Computed values

crystal & space group & system & method & remark & bulk modulus [GPa] & measured \\
\hline
Ca2Ir3Si & R-3m, #166 & - & MACE-MPA-0 (machine-learned potential) & - & 148 & - \\
LuAgCuAl & F-43m, #216 & - & PBEsol & - & 105 & - \\
LiGeBiTe3 & P3m1, #156 & - & PBEsol & - & 38 & - \\
Ni5Co2Pt4 & Cm, #8 & - & MACE-MPA-0 (machine-learned potential) & - & 218 & - \\
niobium dioxide & I41/amd, #141 & - & r2SCAN & - & 201 & NbO2 (I41/a): bulk modulus 235 GPa \\
BeGa2SiN4 & I-42m, #121 & - & HSE06 & - & 215 & - \\
antifluorite lithium selenide & - & - & MACE-MPA-0 (machine-learned potential) & - & 36 & - \\
Hf3NiC & Cmcm, #63 & - & r2SCAN & - & 167 & - \\
RuMn3Ag2 & Pm & - & PET-OMat-S (machine-learned potential) & doubtful & 102 & - \\
Ta2Ge & I4/mmm & on the lattice of Ta2Sn & PET-OMat-S (machine-learned potential) & - & 111 & - \\
TiMo2Si3C6 & P3m1 & - & PET-OMat-S (machine-learned potential) & - & 196 & - \\
Zr5Ir4Co & P4/mmm, #123 & - & SevenNet-l3i5 (machine-learned potential) & - & 181 & - \\
Mn5In2Al & I4/mmm, #139 & - & MACE-MPA-0 (machine-learned potential) & doubtful: it relaxed to a cell whose proportions differ from the given one's by over 8% & 103 & - \\
W2CoNiAl4 & P4mm, #99 & - & PET-OMat-S (machine-learned potential) & - & 179 & - \\
Ta3TiC2Si2 & P3m1, #156 & - & PET-OMat-S (machine-learned potential) & - & 204 & - \\
K2AgF3 & P-3m1, #164 & - & PBEsol & - & 45 & - \\
ScSb & P63/mmc & started as NiAs type & PBEsol & - & 71 & ScSb (Fm-3m): bulk modulus 58 GPa (powder, synchrotron X-ray diffraction under pressure) \\
Mg6TiS8 & Fm-3m & - & PBEsol & - & 69 & - \\
CrB-type YGe & Cmcm & - & r2SCAN & - & 84 & - \\
NaBa2Sr2B3N6 & Fmmm & - & SevenNet-l3i5 (machine-learned potential) & - & 68 & - \\
BSiAsN4 & R3, #146 & - & PET-OMat-S (machine-learned potential) & - & 179 & - \\
tantalum digermanide & Pnma, #62 & - & r2SCAN & - & 154 & - \\
BaPt2Si & P63/mmc & - & MACE-MPA-0 (machine-learned potential) & - & 78 & - \\
Ni7Sn3 & C2/m, #12 & - & MACE-MPA-0 (machine-learned potential) & - & 152 & - \\